DFT results

When tetragonal ZrTaN<sub>2</sub> (P4/mmm, No. 123) is calculated with GGA-PBEsol, the volume per atom is 11 Å³/atom.
When tetragonal K<sub>3</sub>TaNb<sub>2</sub>O<sub>9</sub> (P4mm, No. 99) is calculated with GGA-PBEsol, the hole eff. mass (directional harmonic avg.) is 1.596 mₑ.
When a free-standing 2D crystal of MoO<sub>3</sub> (molybdenum(VI) oxide) (+0.75% biaxial strain in its plane) is calculated with HSE06@PBE, the calculated band gap is 3.4 eV.
When TlAlSe2 (I4/mcm) (+2.25% biaxial strain in the (100) plane) is calculated with PBE0@PBE, the calculated band gap is 1.6 eV.
When tetragonal NbZrSi<sub>2</sub>O<sub>8</sub> (P-4m2, No. 115) is calculated with optB88-vdW (remark: doubtful: it includes the strain energy of another functional's geometry), the E<sub>f</sub> is -2.7 eV atom⁻¹.
We ran PET-OMat-S (machine-learned potential) on cubic Pt<sub>2</sub>MnGa (Fm-3m, No. 225) and found that its volume per atom is 15 Å³/atom.
When chalcopyrite silver gallium telluride is calculated with r²SCAN, the stiffness matrix element C33 is 59.66 GPa, the stiffness matrix element C44 is 24.73 GPa, the Poisson's ratio (Hill) is 0.327, the polycrystalline longitudinal elastic wave velocity v<sub>l</sub> is 3.478 km/s, the transverse wave speed c<sub>T</sub> in a polycrystalline solid is 1.762 km/s and the Debye temperature derived from elastic moduli is 188.1 K. In experiments on it, the longitudinal speed of sound is 2.99 km/s and the Debye temperature is 212 K (chalcopyrite).
When orthorhombic InVO<sub>2</sub>S<sub>2</sub> (Cmmm, No. 65) is calculated with LAK (remark: doubtful: it includes the strain energy of another functional's geometry), the E<sub>f</sub> is -1.4 eV atom⁻¹.
We ran GGA-PBE on a free-standing 2D crystal of ZrSSe (+2% biaxial strain in its plane) (remark: without LO-TO splitting) and found that its highest Γ-point phonon frequency is 299 cm^-1.
We ran HSEsol on Pb2LaIrO6 (R-3) and found that its calculated band gap is 0.0 eV.
We ran WC on trigonal In<sub>2</sub>AlSb<sub>3</sub> (P3m1, No. 156) (-2% uniaxial strain along [11-20]) and found that its calculated band gap is 0.3 eV.
We ran r²SCAN on trigonal HfTiSbP (P-3m1, No. 164) (P3m1 order with 10% unlike pairs) and found that its calculated band gap is 0.0 eV.